Simulation summary

[HSE06@PBE] Al2AsP (space group P3m1), (11-20) surface, 9.8 Å film: calculated band gap = 2.3 eV
[DFT-PBE] monoclinic Co₂Ag₂Si₃Ge (space group Pm): calculated band gap = 0.0 eV
[TPSS] A-lanthanum oxide: calculated band gap = 4.0 eV; vs experiment: band gap = 5.4 eV (single crystal, optical absorption edge)
[DFT (LDA)] orthorhombic Ni₂CuSn (001) (space group Cmcm), 8.6-Å-thick slab: calculated band gap = 0.0 eV
[DFT-PBEsol] B2 LiMg (space group Pm-3m): calculated band gap = 0.0 eV
[DFT-PBE] orthorhombic FeCo₃ (110) (space group Pmmm), 8.0-Å-thick slab: calculated band gap = 0.0 eV
[PBE+D3(BJ)] trigonal HfSSe (space group P3m1), ultrathin sheet, number of layers: 3: calculated band gap = 0.6 eV
[HSEsol] cassiterite (tin dioxide), (001) face, 8.0-Å-thick slab: calculated band gap = 2.1 eV; vs experiment: SnO2 (P42/mnm): band gap = 3.6 eV (n-type)